First-principles data

iron chromium sulfide (FeCr2S4) in C2/m, at 12 GPa; r2SCAN meta-GGA; lowest zone-center optical phonon frequency (negative if imaginary): 171.5 1/cm
Cs2PoBrCl5 in I4mm, +3% biaxial strain in the (100) plane; r2SCAN meta-GGA; cell volume per atom: 36 Å³ per atom
HfNbSe3Te in P3m1; HSE06 hybrid DFT; computed electronic band gap: 0.0 eV
ordered In0.25Ga0.75N in R3m, +1.5% shear strain between [1-100] and [11-20]; evGW@r2SCAN; computed lowest direct band-gap energy E_dir: 1.790 eV; vs observed: In0.25Ga0.75N (alloy, P63mc): band gap 2.55 eV (film, 105 nm, 295 K, optical transmission)
Ba2ZrTaO6 in Fm-3m; DFT-LDA; cell volume per atom: 14 Å³ per atom
Ti2InS in R3m; BEEF-vdW; ΔHf: -0.7 eV per atom
CsRbCd2P2 in P4mm, -0.8% biaxial strain in the (001) plane; HSE06 hybrid DFT; lattice strain perpendicular to the (001) planes: 1.002 %
Na5LiTePo2 in Imm2; r2SCAN meta-GGA; highest zone-center phonon frequency of the computed cell: 233.1 1/cm; formation energy referenced to the Immm phases of Na6TePo2 and Li6TePo2: 17.14 meV per atom